Simulation summary

- RbNaSnO3 [C2/c]: r2SCAN+rVV10 volume per atom 16.0 Å³ per atom
- Li2BeF4 [Cmcm]: r2SCAN+rVV10 volume per atom 8.9 Å³ per atom; vs experiment: Li2BeF4 (R-3): volume = 10.82 Å³/atom (diffraction)
- Ge1 Ir2 Li1 [Fm3̄m, no. 225]: DFT (r2SCAN) volume per atom 12.8 Å³ per atom
- Cd2 I1 P1 [P4̄2c, no. 112]: DFT (r2SCAN) volume per atom 32.1 Å³ per atom
- Al1 Pt2 Tm1 [Fm3̄m, no. 225]: DFT (r2SCAN) volume per atom 17.3 Å³ per atom
- Na3F5 [P-3m1]: DFT (r2SCAN) volume per atom 13.2 Å³ per atom
- RhHg2 [I4/mmm]: DFT (r2SCAN) volume per atom 18.8 Å³ per atom; vs experiment: RhHg2 (P4/mmm): volume = 20.70 Å³/atom (diffraction)
- Na2 O1 Sb2 Ti2 [I4/mmm, no. 139]: DFT (r2SCAN) volume per atom 20.5 Å³ per atom; vs experiment: volume = 20.40 Å³/atom (diffraction)
- Al2 C3 O2 Sc2 Zr1 [R3m, no. 160]: DFT (r2SCAN) volume per atom 12.0 Å³ per atom
- Ag1 Li1 Te1 [Pnma, no. 62]: DFT (r2SCAN) volume per atom 24.4 Å³ per atom
- Cs2 I6 Ir1 Li1 [Fm3̄m, no. 225]: DFT (r2SCAN) volume per atom 38.3 Å³ per atom
- LaRuSi2 [Cmcm]: DFT (r2SCAN) volume per atom 19.4 Å³ per atom
- Bi1 N1 Th1 [P4/nmm, no. 129]: DFT (r2SCAN) volume per atom 24.2 Å³ per atom
- cadmium selenate [Pmn2₁, no. 31]: DFT (r2SCAN) volume per atom 13.5 Å³ per atom
- Nb1 Pb2 S2 [R3m, no. 160]: r2SCAN+rVV10 volume per atom 23.4 Å³ per atom
- Cl1 Ga1 S1 [Pnnm, no. 58]: vdW-DF3-opt2 volume per atom 23.4 Å³ per atom